First-principles data

HSEsol run on Ge4S2SeTe (R3m), (11-20) slab, 3.9 Å slab finished: conduction band minimum below the vacuum level = 3.77 eV
hybrid DFT (HSE06) run on Ga4InIr5 (P4/mmm), (1 1 0) slab, 4.2 Å slab finished: density of states within about 0.2 eV of the Fermi energy = 0.473 states/eV per atom
DFT-PBEsol run on MoMg3O6 (R-3), neutral H interstitial, supercell of 40 atoms (remark: doubtful: differences from other cells or methods may come from unequal k-meshes, smearings or other settings) finished: maximum site-projected spin moment = 0.211 Bohr magnetons
r2SCAN+SOC run on ZrHfCN (I-4m2), (1 0 0) slab, 6.9 Å slab finished: E_vac − E_F = 2.78 eV
DFT (r2SCAN) run on VMnYSi2 (I-4m2), neutral antisite Si on the Mn sublattice, supercell of 25 atoms (remark: doubtful) finished: average nearest-neighbor outward relaxation at the defect site = -0.063 Å, largest host-atom relaxation distance = 0.246 Å
DFT-PBEsol run on NbHf2VC4 (P-1), substitutional B impurity at the C site (next to 3 Hf, 1 Nb and 2 V), substitution level 1/16 finished: substitutional energy = 0.44 eV
GW (G0W0 from r2SCAN) run on KH2CoPO5 (Pmn21) finished: calculated widest gap in the density of states around E_F = 4.813 eV, calculated energy gap between occupied and unoccupied states = 4.813 eV
hybrid DFT (HSE06) run on Zr4GeC2As (P-6m2), (11-20) slab, 6.7 Å slab finished: calculated energy band gap = 0.00 eV
hybrid DFT (HSE06) run on CuSr2O3 (Immm), substitutional Be impurity at the Cu site, substitution level 1/5 (remark: doubtful: the cell isn't fully relaxed) finished: density of states within about 0.4 eV of the Fermi energy = 0.007 states/eV per atom
DFT (r2SCAN) run on SnGe7 (Pm) finished: lattice parameter along the a axis = 7.088 Å, cell length b = 4.086 Å, unit-cell parameter c = 13.43 Å
MS-B86bl run on Al2B4N5As (Cm), Si substituting for Al (site 1 of 2), 1 in 8 finished: calculated energy gap between occupied and unoccupied states = 0.000 eV
DFT (r2SCAN) run on Sc5Si2Sb (Fmmm), neutral Sb vacancy, 32-atom host supercell, chemical potentials taken from the elemental phases finished: ΔE_f = 4.52 eV
DFT (r2SCAN) run on Cu4Sn3Bi (Pmm2), Sb substituting for Bi, 1 in 4 finished: substitutional energy = -0.32 eV
PBEsol+D3(BJ) run on HgZn2STe2 (P3m1), neutral Te vacancy (next to 3 Hg and 1 Zn), 24-atom cell, from the pure elements (remark: doubtful: it includes the strain energy of another functional's geometry) finished: ΔE_f = 1.51 eV
DFT (r2SCAN) run on ZrNaRb2OF5 (I4mm), (1 0 0) slab, 6.1 Å slab finished: conduction band minimum below the vacuum level = 1.30 eV
MN15-L run on YSc3Al4 (Im-3m) finished: density of states within about 0.4 eV of the Fermi energy = 0.384 states/eV per atom
rSCAN run on Ca9Te2SeC9 (P-62m) finished: reciprocal of the direction-averaged inverse hole effective mass = 0.486 m₀, median optical excitation energy = 5.226 eV, enthalpy of mixing ΔH_mix from the P-6m2 end members Ca3SeC3 and Ca3TeC3 = 2.699 meV atom⁻¹
LAK run on Mg2LaTaN4 (Pmn21) finished: calculated widest gap in the density of states around E_F = 3.107 eV, calculated energy gap between occupied and unoccupied states = 3.107 eV
N12 run on Ni5Co3Ru2 (P3m1), substitutional Ir impurity at the Co site (site 2 of 3), 8.33% Ir-doped finished: density of states within about 0.4 eV of the Fermi energy = 1.392 states/eV per atom, spin polarization around the Fermi energy = -36.00 %, total magnetization of the cell = 25.41 Bohr magnetons, maximum site-projected spin moment = 1.652 Bohr magnetons
hybrid DFT (HSE06) run on Ag2GeTe3 (Cmc21), (1 1 0) slab, 6.6 Å slab finished: VBM depth below vacuum = 5.66 eV
r2SCAN+rVV10 run on Ni3Ru4 (C2/m), (0 0 1) slab, 22.8 Å slab finished: surface formation energy = 3.16 J m-2
hybrid DFT (HSE06) run on HgAg2SeI2 (Cmc21) (remark: doubtful: it includes the strain energy of another functional's geometry) finished: formation enthalpy = -0.42 eV atom⁻¹
r2SCAN+rVV10 run on ThCs2Cl6 (Fm-3m), (1 1 1) slab, 6.2 Å slab finished: surface formation energy = 0.13 J m-2
r2SCAN+D3(BJ) run on ZrSe2 (R-3m), two-dimensional structure, 3L finished: conduction band minimum below the vacuum level = 5.29 eV [measured: ZrSe2 (P-3m1): electron affinity 5.02 eV ((001) face, photoemission threshold minus known band gap)]
HSE06+D3 run on CdI2-type VBr2 (P-3m1), two-dimensional structure, 2L (remark: not the ground state) finished: net spin moment = 1.00 μB/atom
MACE-MPA-0 (machine-learned potential) run on Zn3Hg2Ca2S7 (Cm) finished: θ_D from elastic constants = 199.0 K
DFT (r2SCAN) run on GaZnMn2 (Fm-3m) finished: cell volume per atom = 14.2 A^3/atom
BEEF-vdW run on Ta2VHfGe2 (I4mm) finished: calculated energy band gap = 0.00 eV
SCAN run on AlAuScLi (F-43m), (1 1 0) slab, 9.0 Å slab (remark: doubtful: it includes the strain energy of another functional's geometry) finished: surface formation energy = 1.40 J m-2
DFT-PBEsol run on Pd2B (Pnnm), substitutional Bi impurity at the Pd site, substitution level 1/16 finished: substitutional energy = 2.70 eV
hybrid DFT (HSE06) run on Zn3CdO4 (P21) finished: calculated widest gap in the density of states around E_F = 2.001 eV, calculated energy gap between occupied and unoccupied states = 2.001 eV [measured: Zn3CdO4 (alloy, P63mc): band gap 2.46 eV (film, near-band-edge luminescence)]
hybrid DFT (HSE06) run on Ti4C3Ge (P63/mmc) finished: elastic modulus C33 = 394.3 GPa, elastic modulus C44 = 162.7 GPa, Poisson's ratio from the Hill-averaged bulk and shear moduli = 0.194